Computed values

formula & space group & expt. & functional & average volume per atom [A^3/atom] \\
\hline
Li$_{2}$PbNiO$_{4}$ & P4$_{1}$22 & - & r2SCAN+U & 10.3 \\
AlCrO2(OH)2 & Pm & - & r2SCAN+U & 7.4 \\
TiNi2Ga2 & P-3m1 & - & r2SCAN & 13.9 \\
trifluorosulfonium tetrafluoroborate ((SF$_{3}$)(BF$_{4}$)) & P2$_{1}$3 & (SF3)(BF4) (Pnma): volume 13.77 Å³/atom (diffraction) & r2SCAN+rVV10 & 18.6 \\
DyMg$_{2}$Ir$_{3}$ & P$\bar{3}$m1 & - & PBEsol & 16.2 \\
orthorhombic yttrium tungstate & - & - & r2SCAN+rVV10 & 20.5 \\
rock-salt cobalt monoxide & Fm$\bar{3}$m & volume 9.65 Å³/atom (diffraction) & r2SCAN & 9.5 \\
BeRuNOF5 & P-1 & - & optB86b-vdW & 13.2 \\
Tl$_{2}$Hg$_{3}$Cd$_{3}$Sn$_{2}$As$_{2}$Se$_{12}$ & C2 & - & r2SCAN+rVV10 & 28.6 \\
CoIrSb$_{5}$As & C2/m & - & r2SCAN & 23.3 \\
Ta4O & C2/m & - & PBEsol & 15.2 \\
Re14RuOs & P-6m2 & - & r2SCAN & 14.6 \\
Al$_{11}$O$_{15}$N & P1 & - & r2SCANh & 9.1 \\
InSn$_{4}$Sb$_{7}$ & P$\bar{3}$m1 & - & optB88-vdW & 30.7 \\
ZrNBr & R-3m & ZrNBr (Pmmn): volume 21.37 Å³/atom (diffraction) & r2SCAN & 19.4 \\
yttrium dititanate (Y$_{2}$Ti$_{2}$O$_{7}$) & P2$_{1}$ & Y2Ti2O7 (Fd-3m): volume 11.70 Å³/atom (293 K, diffraction) & r2SCAN & 11.7 \\